crystal & space group & case & method & remark & top zone-centre optical mode [cm⁻¹] & observed \\
\hline
xenotime-type lutetium(III) phosphate & - & - & PBE & without LO-TO splitting & 1020 & highest zone-centre phonon = 1067 cm⁻¹ (295 K, micro-Raman) \\
LiGe₂C₄ & Amm2 & - & PET-OMAD-S (machine-learned potential) & doubtful: it relaxed to a cell whose proportions differ from the given one's by over 8%; without LO-TO splitting & 1335 & - \\
HgAs2O6 & P-31m & - & PET-OMat-S (machine-learned potential) & without LO-TO splitting & 690 & - \\
PtPdSi & F4̄3m & in the unit cell of PtNiSi & r2SCAN & without LO-TO splitting & 403 & - \\